Calculated properties

We ran rev-vdW-DF2 on SnSi2CGe2 (No. 119) (+1.6% biaxial strain in the (001) plane) (remark: doubtful) and found that its density of states within about 0.2 eV of the Fermi level is 0.284 states/eV per atom.
We ran GGA-PBE on Mo3Al (No. 225) and found that its bulk modulus is 215 GPa.
We ran GFN1-xTB (tight binding) on AlB3P4 (P-43m) and found that its calculated smallest direct gap is 0.508 eV.
We ran PET-OMat-S (machine-learned potential) on perovskite barium zirconium sulfide (No. 62) (-3% biaxial strain in the (010) plane) and found that its energy relative to the unstrained cell is 16.90 meV/atom and its mean in-plane stress, positive in tension is -3.378 GPa.
We ran MACE-MPA-0 (machine-learned potential) on ordered Cd0.5Zn0.5Te (No. 156) and found that its volume is 33.2 Å³ per atom.
We ran GGA-PBEsol on ZrVN2 (P-3m1) and found that its lowest optical phonon at the zone centre (negative if imaginary) is 183.9 cm⁻¹.
We ran r²SCAN on ZrSi3O8 (No. 115) and found that its volume is 19.8 Å³ per atom.
When W3TeO12 (No. 47) is calculated with GGA-PBE, the volume is 14.0 Å³ per atom.
We ran rev-vdW-DF2 on manganese phosphorus trisulfide (No. 12) (-3% uniaxial strain along [100]) and found that its longest distance from P to its first shell of neighbours is 2.214 Å and its mean transverse strain is 0.656 %.
We ran r²SCAN on ordered Ge0.0625Si0.9375 (No. 38) (+1.5% biaxial strain in the (010) plane, other dimensions held) (remark: doubtful) and found that its mean electron mass is 0.27 electron masses.
When scandium oxysulfide (No. 194) (+1.5% uniaxial strain along [1-100]) is calculated with GGA-PBEsol, the static permittivity is 17.1.
We ran GGA-PBE on GaAlO3 (No. 167) and found that its calculated band gap is 3.10 eV. Experimentally, GaAlO3 (alloy, R-3c) has a band gap of 6.45 eV (film, XPS energy-loss onset).
We ran PET-OMat-S (machine-learned potential) on Cu3AsSe3S (No. 160) and found that its bulk modulus is 30 GPa.
We ran LDA on ScTaP2Cl2 (P2/m) and found that its density of states within about 0.2 eV of the Fermi level is 0.338 states/eV per atom.
When In3P2As (No. 44) is calculated with LDA, the energy of formation is -0.22 eV per atom.
When TiCoIrAl (No. 47) (+2% biaxial strain in the (010) plane, other dimensions held) is calculated with SevenNet-l3i5 (machine-learned potential), the energy relative to the unstrained cell is 14.57 meV/atom and the mean in-plane stress, positive in tension is 8.210 GPa.
When ordered GaP0.5Sb0.5 (No. 156) (on the lattice of In2PSb) is calculated with MS2, the density of states within about 0.2 eV of the Fermi level is 0.081 states/eV per atom.
We ran PBEsol+D3 on Ga4N3As (No. 25) (+2.25% shear strain between [010] and [100]) and found that its calculated band gap is 0.00 eV.
We ran PET-OMat-S (machine-learned potential) on Cs2AgYBr6 (No. 123) and found that its energy of formation is -1.69 eV per atom.
We ran PET-MAD-S 1.6 (machine-learned potential) on Nb4W3Mo (Pm) (-3% biaxial strain in the (001) plane) and found that its energy relative to the unstrained cell is 25.08 meV/atom and its mean in-plane stress, positive in tension is -8.216 GPa.
We ran GGA-PBE on Cs2PbGeI6 (Fm-3m) (+3% biaxial strain in the (001) plane) and found that its hole mass (harmonic mean over directions) is 0.098 m_e.
When ZrSiC2 (No. 156) is calculated with MACE-MPA-0 (machine-learned potential), the energy of formation is 0.00 eV per atom.
When ordered Cd0.5Hg0.5Te (No. 160) (+1.5% uniaxial strain along [0001]) is calculated with GGA-PBEsol, the lattice constant a is 4.573 Å, the lattice constant c is 22.79 Å, the density is 6.856 g/cm³, the mean distance to the nearest neighbour is 2.814 Å, the shortest distance from Cd to its first shell of neighbours is 2.809 Å and the longest distance from Cd to its first shell of neighbours is 2.820 Å.
We ran GGA-PBEsol on ZnSnN2 (R-3m) (remark: doubtful: the cell is unstable against strain in DFT) and found that its elastic constant C44 is 23.07 GPa, its Poisson's ratio (Hill average) is 0.389, its longitudinal speed of sound in a polycrystal is 5.563 km/s, its transverse speed of sound in a polycrystal is 2.373 km/s and its elastic Debye temperature is 358.0 K.
We ran optB88-vdW on KAlMo2O8 (P-3m1) and found that its calculated band gap is 3.68 eV.
When InGaO3 (No. 148) (+3.38% shear strain between [1-100] and [11-20]) is calculated with GGA-PBE (remark: doubtful), the hole mass (harmonic mean over directions) is 1.535 m_e.
When cubic BaF2 (Fm-3m) (-2% biaxial strain in the (110) plane) is calculated with MACE-MPA-0 (machine-learned potential), the energy relative to the unstrained cell is 4.670 meV/atom and the mean in-plane stress, positive in tension is -1.814 GPa.
When PbSiGe2 (No. 25) (+3% uniaxial strain along [100]) is calculated with GGA-PBE, the longest distance from Pb to its first shell of neighbours is 2.735 Å and the mean transverse strain is -0.743 %.
We ran rev-vdW-DF2 on MoSeTe (No. 187) (+3.6% biaxial strain in the (0001) plane) and found that its strain normal to the (0001) plane is -1.743 %.
When FeCo2NiB2 (Fmm2) (-3% biaxial strain in the (100) plane, other dimensions held) is calculated with GGA-PBEsol, the net moment is 0.57 μB per atom.
When 1T-hafnium diselenide (No. 164) (at 3 GPa) is calculated with r2SCAN+rVV10, the calculated smallest direct gap is 1.508 eV. In experiments on HfSe2 (1T, P-3m1) at ambient pressure, the smallest direct gap is 2.02 eV (reflectivity).
We ran GGA-PBEsol on Ta2Nb2CrN5 (No. 12) and found that its density is 10.92 g/cm³, its mean distance to the nearest neighbour is 2.100 Å, its lattice constant a is 10.10 Å, its lattice constant b is 3.072 Å, its lattice constant c is 7.503 Å and its β of the conventional cell is 119.0 °.